Simulation summary

At the evGW0 level, BiSeI (Pnma) (on the r2SCAN+rVV10 structure) shows a calculated band gap of 2.42 eV. In experiments on it, the band gap is 1.32 eV (SbSI type). At the QSGW level, marcasite-type osmium diphosphide (on the r2SCAN structure) shows a calculated band gap of 1.39 eV. Experiment gives it a band gap of 1.2 eV (powder, 300 K, optical reflectance). According to G0W0 from HSE06, empressite (AgTe) (on the r2SCAN+rVV10 structure) has a calculated band gap of 0.89 eV. In experiments on AgTe (Pnma), the band gap is 0.73 eV (orthorhombic). At the LAK level, chalcopyrite zinc germanium diphosphide (I-42d) (on the r2SCAN structure) shows a calculated band gap of 1.79 eV. As measured, it has a band gap of 2.2 eV (chalcopyrite, 0 K, direct). According to DD-RSH-CAM, terbium scandate (Pnma) (on the r2SCAN structure) (remark: 4f levels left out) has a calculated band gap of 7.76 eV. Experimentally, TbScO3 (Pnma) has a band gap of 5.61 eV (film, ellipsometry). According to B3LYP, NaBa2Cu3S5 (C2/m) has a calculated band gap of 2.01 eV. According to HISS, zinc-blende BeS (F-43m) (on the r2SCAN structure) has a calculated band gap of 4.58 eV. Measurements on BeS (F-43m) find a band gap of 5.5 eV. According to HSEsol, spinel tritin tetranitride (Fd-3m) has a calculated band gap of 1.91 eV. When it is measured, the band gap is 1.6 eV (powder, soft X-ray absorption and emission spectroscopy). At the B3LYP level, Sr<sub>2</sub>V<sub>3</sub>O<sub>18</sub>Se<sub>5</sub> (Pnma) (on the r2SCAN+U structure) shows a calculated band gap of 4.12 eV. According to AM05, TiBr2 (P-3m1) (remark: it relaxed far from the starting structure) has a calculated band gap of 0.00 eV. At the revPBE+D3 level, silicon(IV) iodide (Pa-3) shows a calculated band gap of 2.59 eV. According to G0W0 from r²SCAN, CdCs<sub>2</sub>Ge<sub>3</sub>Se<sub>8</sub> (P2<sub>1</sub>2<sub>1</sub>2<sub>1</sub>) (on the r2SCAN+rVV10 structure) has a calculated band gap of 2.90 eV. Experiment gives it a band gap of 2.49 eV (orthorhombic). At the G0W0 from r²SCAN, plus r²SCAN's shift by spin-orbit coupling level, β-NaFeO2-type lithium gallium disulfide (on the r2SCAN structure) shows a calculated band gap of 4.89 eV. Experimentally, LiGaS2 (Pna21) has a band gap of 4.15 eV (orthorhombic Pna21, single crystal, optical absorption). According to r²SCAN with spin-orbit coupling, K<sub>3</sub>B<sub>6</sub>O<sub>10</sub>Br (R3m) (on the r2SCAN structure) has a calculated band gap of 5.81 eV. According to r²SCANh, defect chalcopyrite mercury gallium sulfide (I-4) (on the r2SCAN structure) has a calculated band gap of 2.64 eV. In experiments on it, the band gap is 2.84 eV. At the HSEsol level, cubic nickel(II) chromite shows a calculated band gap of 3.29 eV. Experiment gives NiCr2O4 (Fd-3m) an optical gap of 1.8 eV (spinel, ceramic, 298 K, direct-transition plot, UV-Vis absorption). According to PBE+D3, scheelite-type BaMoO4 (I41/a) has a calculated band gap of 4.03 eV. As measured, it has a band gap of 4.43 eV (Urbach fit of absorption edge). At the G0W0 from HSE06 level, Ba<sub>6</sub>Al<sub>4</sub>B<sub>14</sub>O<sub>33</sub> (P-1) (on the r2SCAN structure) shows a calculated band gap of 8.04 eV. At the r²SCAN+D4 level, potassium vanadium trioxide (Pbcm) shows a calculated band gap of 3.43 eV. As measured, KVO3 (Pbcm) has a band gap of 3.1 eV (powder, 295 K, diffuse reflectance). At the LC-ωPBE level, ZnErCsTe<sub>3</sub> (Cmcm) (on the r2SCAN+rVV10 structure) (remark: 4f levels left out) shows a calculated band gap of 6.35 eV. Experimentally, ZnErCsTe3 (Cmcm) has a band gap of 2.12 eV (orthorhombic, approximate). At the HSE level, o-silicon monophosphide (on the r2SCAN+rVV10 structure) shows a calculated band gap of 1.89 eV. In experiments on it, the band gap is 1.71 eV. At the LAK level, dolerophanite (copper(II) oxysulfate) shows a calculated band gap of 1.17 eV. At the HSE level, dilithium metasilicate (Cmc2<sub>1</sub>) shows a calculated band gap of 7.17 eV. According to r²SCANh, CsErZnSe3 (Cmcm) (on the r2SCAN+rVV10 structure) (remark: 4f levels left out) has a calculated band gap of 3.16 eV. As measured, CsErZnSe3 (Cmcm) has an optical gap of 2.56 eV (for the face normal to the 10.9 Å axis, at an unstated temperature, by optical absorption, on a single crystal). According to B3LYP, Cu<sub>3</sub>BiS<sub>3</sub> (P2<sub>1</sub>2<sub>1</sub>2<sub>1</sub>) (on the r2SCAN structure) has a calculated band gap of 2.12 eV. In experiments on it, the optical gap is 1.4 eV (direct forbidden Tauc fit, optical absorption). At the revTPSS level, zinc-blende cadmium monosulfide (F-43m) shows a calculated band gap of 1.20 eV. In experiments on CdS (F-43m), the band gap is 2.4 eV (sphalerite). At the vdW-DF2 level, NiPS3 (C2/m) shows a calculated band gap of 0.79 eV. As measured, it has a band gap of 1.6 eV. According to PBE0, Ta<sub>2</sub>K<sub>3</sub>AsSe<sub>11</sub> (Cc) has a calculated band gap of 2.74 eV. According to HSE, orthorhombic indium orthovanadate (on the r2SCAN structure) has a calculated band gap of 4.70 eV. At the HSE06+D3 level, calcium diiodide (P-3m1) shows a calculated band gap of 4.36 eV. In the lab, it shows a band gap of 6.0 eV. At the LC-ωPBE level, lorandite (TlAsS<sub>2</sub>) (on the r2SCAN+rVV10 structure) shows a calculated band gap of 6.52 eV. Experimentally, it has a band gap of 2.25 eV (lorandite, single crystal, polarized optical spectroscopy). At the r²SCANh level, Ga<sub>3</sub>Ce<sub>3</sub>Ge<sub>2</sub>O<sub>10</sub>S<sub>3</sub> (P-62c) (on the r2SCAN structure) shows a calculated band gap of 2.40 eV.